DFT results

Formula	Space group	System	Theory	Result	experimental value
manganese platinum oxide (Mn₂Pt₅O₁₂)	P1̄, No. 2	-	r2SCAN+U+rVV10	largest atomic moment 4.00 μB; magnetisation 0.00 T; lead of parallel spins over the best other order -9 meV per magnetic atom	-
Al2VO4(PO4)	P3221	-	r2SCAN+U	formation energy -2.85 eV/atom	-
Fe-Al compound FeAl₃	P6₃/mmc, No. 194	-	PBEsol	magnetic moment 0.00 μB/atom	-
CsMnCrSe2	Cccm	-	r2SCAN	volume 26.6 Å³/atom	-
cesium thorium protactinium fluoride (Cs₂ThPaF₁₁)	Cm, No. 8	no spin	r2SCAN	volume 21.1 Å³/atom	-
LaMnO3	R-3c	-	r2SCAN+U	largest atomic moment 3.72 μB; magnetisation 0.77 T; size of the spin polarisation at Fermi level 100 %; lead of parallel spins over the best other order 108 meV per magnetic atom	LaMnO3 (orthorhombic perovskite, Pnma): ordered moment 3.87 μB (powder, for Mn, earlier experiment)
K3Ac2Ta3O12	R3	-	HSE06	theoretical band gap 4.95 eV	-
Hf-Be compound HfBe	Cmcm, No. 63	-	PBE	volume 15.6 Å³/atom	-
platinum iodide (PtI₂)	Im3̄m, No. 229	-	r2SCAN+rVV10	magnetic moment 0.00 μB/atom	-
terbium magnesium sulfide (Tb₂MgS₄)	Pbam, No. 55	-	r2SCAN	volume 21.5 Å³/atom	-
niobium vanadium oxide (NbV₄O₅)	C2/m, No. 12	-	r2SCAN+U	theoretical least direct gap 1.30 eV	-
TiVO4	Pc	-	r2SCAN+U	formation energy -2.86 eV/atom	-
Zr2RuCd	P4/mmm	-	r2SCAN	volume 19.5 Å³/atom	-
Na2MgGeTe4	I-42m	-	r2SCAN+rVV10	formation energy -0.72 eV/atom	-
thallium zinc fluoride (TlZnF₃)	Pm3̄m, No. 221	-	r2SCAN+rVV10	theoretical band gap 4.33 eV	-
Nb-Re-Os compound NbReOs₂	Cmcm, No. 63	-	r2SCAN	density 18.08 g/cm³; energy above competing phases 172 meV/atom; cohesive energy 7.58 eV/atom; states at Fermi level 1.03 per eV per atom	-